First-principles data

KNaTe5 (Cmcm) was studied in r2SCAN+rVV10, where its density equals 4.76 g/cm³, its energy above competing phases equals 53 meV/atom and its cohesive energy equals 2.61 eV/atom.
CoFeO3 (R3c) was studied in DFT (PBE), where its formation energy equals -1.1 eV per atom.
CsSnAs (P6_3mc) was studied in r2SCAN meta-GGA, where its calculated band gap equals 0.5 eV.
Within PBE+U linear response, mean field, Na2MnSe2 (Ibam) (transition: Néel) is found to have a mean-field Néel temperature by linear response of 631 K.
Within r2SCAN+rVV10, CdGaAlTe4 (I-4) is found to have a volume of 32 Å³ per atom.
half-Heusler TmPtSb was studied in r2SCAN meta-GGA (remark: 4f moments left out), where its magnetic moment equals 0.0 μB per atom.
CsPbBiF6 (Cmcm) was studied in r2SCAN meta-GGA, where its volume equals 19 Å³ per atom.
CsTiCl4 (Cmcm) was studied in r2SCAN+U+rVV10, where its density equals 2.90 g/cm³ and its energy above competing phases equals 83 meV/atom.
YHBr (R-3m) was studied in rev-vdW-DF2, where its volume equals 20 Å³ per atom.
Within r2SCAN meta-GGA, BiBO3 (R-3c) is found to have a formation energy of -2.0 eV per atom.
Within r2SCAN+U+rVV10, NiMn2VO6 (P1) is found to have a formation energy of -2.0 eV per atom.
Within HSE06 hybrid DFT, Be2SiO4 (I-4) is found to have a volume of 9 Å³ per atom. Experiment gives Be2SiO4 (R-3) a volume of 8.85 Å³/atom (diffraction).
Within DFT (PBE), ScCrSi (Pnma) is found to have a density of 4.45 g/cm³, a cohesive energy of 4.78 eV/atom and a states at Fermi level of 0.61 per eV per atom.
Within r2SCAN meta-GGA, NaLaCu2P2 (P63/mmc) is found to have a volume of 19 Å³ per atom.
Eu2TiO3Br (P4/nmm) was studied in DFT (PBE), where its magnetic moment equals 0.1 μB per atom.
CsFeF3 (C2/c) was studied in r2SCAN+U, where its largest atomic moment equals 3.46 μB, its magnetisation equals 0.19 T and its lead of parallel spins over the best other order equals -18 meV per magnetic atom. As measured, CsFeF3 (6H, P63/mmc) has a saturation moment per atom of 0.262 μB.
Pr2BeSb4 (P-4m2) was studied in r2SCAN+rVV10, where its volume equals 27 Å³ per atom.
V5IrBe2 (P-4m2) was studied in r2SCAN meta-GGA, where its magnetic moment equals 0.1 μB per atom.
Sr3La2Hf3O12 (P1) was studied in r2SCAN+rVV10, where its calculated band gap equals 4.1 eV.
Ta3Ni3BP2 (P-62m) was studied in r2SCAN meta-GGA, where its volume equals 12 Å³ per atom.
CdCl2-type cobalt(II) chloride was studied in r2SCAN+U, where its volume equals 22 Å³ per atom. Measurements on CoCl2 (R-3m) find a volume of 21.09 Å³/atom (diffraction).
Within r2SCAN meta-GGA, TbSF (P4/nmm) is found to have a volume of 16 Å³ per atom. Experimentally, TbSF (P4/nmm) has a volume of 16.55 Å³/atom (diffraction).
Within r2SCAN+D4, S2O7I6Cl4 (P1) is found to have an energy above competing phases of 27 meV/atom.
Within DFT (PBEsol), NdSbTe (P4/nmm) (remark: 4f levels left out) is found to have a calculated band gap of 0.0 eV.